First-principles data

Pt3Ni5 (I-4m2); DFT-HSE06 (remark: doubtful: the cell isn't fully relaxed); density of states within about 0.2 eV of the Fermi level 0.364 states/eV per atom; spin polarisation near the Fermi level -40.94 %; largest spin moment on one atom 1.187 μB
D019 Fe3Ga, (0001) biaxial strain, ε_∥ = -3%, ε_⊥ = 0; DFT-PBEsol; density of states within about 0.2 eV of the Fermi level 0.931 states/eV per atom; spin polarisation near the Fermi level 23.10 %; largest spin moment on one atom 1.931 μB; energy relative to the unstrained cell 30.98 meV/atom; mean in-plane stress, positive in tension -13.90 GPa; vs expt.: unstrained Fe3Ga (Fm-3m): ordered moment 1.7 μB (for Fe)
W2RuCu (P4/mmm); DFT-PBEsol; density of states within about 0.2 eV of the Fermi level 0.601 states/eV per atom; mean Fermi velocity 4.751 10⁵ m/s; shear modulus (Hill average) 113.3 GPa; Young's modulus (Hill average) 301.0 GPa; elastic constant C11 370.7 GPa; elastic constant C12 288.8 GPa
CsHfI3 (P63/mmc); DFT (LDA); density of states within about 0.2 eV of the Fermi level 0.541 states/eV per atom